1. LuOsPd (space group Pnma, no. 62): r²SCAN volumetric mass density 14.43 g/cm3, E$_{compound}$ − E$_{competing}$ phases 303 meV/atom, atomization energy per atom 5.89 eV/atom, total density of states (TDOS) at E$_F$ 0.56 per eV per atom
2. Eu3Cu2Se4 (space group R-3m): r²SCAN E$_f$ -1.6 eV/atom
3. Ba$_2$GaF$_7$ (space group C2/c, no. 15), spin-restricted: r2SCAN+U E$_f$ -3.7 eV/atom
4. Li$_4$Ni$_3$Sn$_3$Nb$_2$O$_{16}$ (space group Cm, no. 8): r2SCAN+DMFT at 600 K smaller of the magnetic-ion shares of the valence and conduction band edge states in DMFT, taken as 0 when no gap exists or a wide band sets it 1 %
5. CaCuO$_2$ (space group I4$_1$/amd, no. 141), transition: Néel: r2SCAN+U fit to orders Curie-Weiss temperature from energy mapping -111 K
6. PdGeS$_3$ (space group Pbam, no. 55): rev-vdW-DF2 E$_f$ -0.4 eV/atom
7. BaAu$_2$Ge (space group I$\bar{4}$2d, no. 122): r2SCAN+rVV10 E$_f$ -0.4 eV/atom
8. Fe$_8$VS$_8$ (space group Fm$\bar{3}$m, no. 225): r²SCAN E$_{AFM}$ − E$_{FM}$ at the same geometry -130.2 meV per magnetic atom, Δ(E$_{AFM}$ − E$_{FM}$) per +1% volumetric strain 4.15 meV per magnetic atom, ratio of magnetic moment magnitudes, parallel to antiparallel spin order 1.01
9. GeTc2O6 (space group P-31m): r²SCAN net spin moment 0.0 μB per atom
10. LaMn$_3$V$_4$O$_{12}$ (space group Im$\bar{3}$, no. 204), element: Mn: PBEsol+U+V (U and V by linear response) highest PBEsol+U+V on-site magnetic moment 3.65 Bohr magnetons
11. ZrNi$_4$Ag (space group F$\bar{4}$3m, no. 216): r²SCAN computed band gap E$_g$ 0.0 eV
12. Ag$_2$TaXeF$_{11}$ (space group C2/c, no. 15): HSE06+D3 volume 16 Å^3/atom
13. Hf$_2$MnAl$_3$ (space group R$\bar{3}$m, no. 166), (10$\bar{1}$1) surface plane: r²SCAN surface energy 1.9 J/m^2
14. BF3 (space group P63/m): r2SCAN+rVV10 volume 12 Å^3/atom; vs experimental value: BF3 (P-1): volume = 14.54 Å³/atom (diffraction)
15. BaCr$_2$Te$_4$ (space group Pmmn, no. 59): r²SCAN (remark: the magnetic order is undecided) maximum local moment m$_{max}$ 3.20 Bohr magnetons, magnetisation μ$_{0M}$ 0.00 T, energy advantage of parallel spin alignment over the best alternative arrangement -1 meV per magnetic atom
16. Hf$_6$Ge (space group Cm, no. 8): r²SCAN volumetric mass density 12.89 g/cm3, E$_{compound}$ − E$_{competing}$ phases 50 meV/atom, atomization energy per atom 6.27 eV/atom, total density of states (TDOS) at E$_F$ 0.56 per eV per atom